Simulation summary

monoclinic ordered Ge₁.₅Si₁.₅N₄ in Pm, biaxial ε∥ = -0.75%, (001) plane | HSE06@PBE | computed band gap: 5.0 eV
hexagonal yttrium chloride in P6₃/m, [0001] axis strained by -2.4%, remaining dimensions unchanged | r²SCAN | computed band gap: 4.4 eV
Ag2Cu3NiSn2 in Pm, +1% uniaxial strain along [001] | r²SCAN | computed band gap: 0.0 eV
rhombohedral HfSn₃S₈ in R-3m, [1-100] axis strained by -1.5%, remaining dimensions unchanged | HSE06@PBE | computed band gap: 1.5 eV
monoclinic InSc₂BN₄ in Cm | PBE | computed band gap: 0.8 eV
triclinic ordered MgSn₀.₂₅Ge₀.₂₅Si₀.₅N₂ in P1, [001] axis strained by +2%, remaining dimensions unchanged | HSE06+D3(BJ) | computed band gap: 3.9 eV
cuprite cuprous oxide | HSE06 | computed band gap: 2.2 eV; vs experimental value: band gap = 2.2 eV (direct)
marcasite-type osmium diphosphide | PBE0 | computed band gap: 2.2 eV; vs experimental value: band gap = 1.13 eV (powder, 298 K, diffuse reflectance)
tetragonal BiSi₂NbO₈ in I-4m2, [001] axis strained by +2.25%, remaining dimensions unchanged | HSE06 | computed band gap: 2.0 eV
orthorhombic Na₂ZnSe₂ in Ibam | mBJ | computed band gap: 3.7 eV; vs experimental value: band gap = 2.9 eV (powder, diffuse reflectance)
monoclinic ordered Cd₀.₅Zn₀.₅S in Cm | HSE06@PBE | computed band gap: 2.5 eV
trigonal Y₂InN₃ in P-3m1 | GW (G0W0@PBE) | computed band gap: 1.9 eV
cubic OsGe in P2₁3, biaxial ε∥ = +1.6%, (111) plane | PBE | computed band gap: 0.3 eV
rhombohedral ordered Cd₀.₇₅Zn₀.₂₅Se₀.₂₅Te₀.₇₅ in R3m, at 1 GPa | HSE06 | computed band gap: 1.3 eV
tetragonal K₂SrH₂Br₂ in P4/mmm | r2SCAN+D3(BJ) | computed band gap: 3.4 eV
trigonal MoHfP₂ in P-3m1 | optB88-vdW | computed band gap: 0.0 eV
monoclinic ordered Hf₀.₂₅Zr₀.₅Ti₀.₂₅O₂ in P2/m | PBE0 | computed band gap: 4.7 eV
tetragonal TeSe₂ in P4₃2₁2, biaxial ε∥ = +2%, (110) plane | HSE03 (remark: doubtful: the step to a band edge, which was taken from another method's bands, may not hold here) | computed band gap: 1.0 eV
rhombohedral Zr₂Ti₄NbN₇ in R-3m | LDA | computed band gap: 0.0 eV
BaPbTi2O6 in Amm2, +1.5% biaxial strain in the (001) plane | HSE03 | computed band gap: 3.3 eV
hexagonal ordered LiTa₀.₅Nb₀.₅AsCl in P-6m2 | r2SCAN+D3(BJ)+SOC | computed band gap: 0.0 eV
cubic BaSrZrSnO₆ in F-43m, biaxial ε∥ = -1%, (001) plane | PBE | computed band gap: 4.8 eV
moissanite-6H (silicon carbide), (11-20) in-plane biaxial strain of +2.4%, no out-of-plane cell relaxation | HSE06@PBE | computed band gap: 2.8 eV; vs experimental value: unstrained SiC (6H, P63mc): band gap = 3.0 eV (indirect)
rhombohedral Ta₄Ge₃ in R3m | PBE | computed band gap: 0.0 eV
BaO in P4/nmm | HSE06@PBE | computed band gap: 5.1 eV; vs experimental value: BaO (Fm-3m): band gap = 3.9 eV
trigonal InGa₂P₃ in P3m1, biaxial ε∥ = -3.6%, (11-20) plane | HSE06@PBE | computed band gap: 1.4 eV
trigonal ordered Sn₀.₂Si₀.₈C in P3m1, (0001) in-plane biaxial strain of -3.6%, no out-of-plane cell relaxation | HSE06 | computed band gap: 1.0 eV
hexagonal TaMo₃S₈ in P-6m2 | PBE | computed band gap: 0.0 eV
orthorhombic MgMnF₄ in Cmmm | HSE06 | computed band gap: 5.0 eV
trigonal cadmium metaarsenate in P-31m, biaxial ε∥ = +0.75%, (0001) plane | PBE | computed band gap: 2.1 eV
monoclinic AlB₃N₄ in C2/m, at 2 GPa | HSE06@PBE | computed band gap: 3.4 eV
InS in P63/mmc, on the lattice of InSe | r2SCAN+D3(BJ) | computed band gap: 0.9 eV; vs experimental value: unstrained InS (orthorhombic, Pnnm): band gap = 1.9 eV